How well do first-principles methods describe ThGa (Pnma)?

### Volume
| source | value | notes |
|---|---|---|
| rVV10+SOC | 26.23 Å³/atom | calculated |
| PBEsol | 24.68 Å³/atom | calculated |
| r2SCAN | 25.72 Å³/atom | calculated |
| PET-MAD-S 1.6 (machine-learned potential) | 24.81 Å³/atom | calculated |
| PET-OMat-S (machine-learned potential) | 25.87 Å³/atom | calculated |
| experiment | 25.58 Å³/atom | diffraction |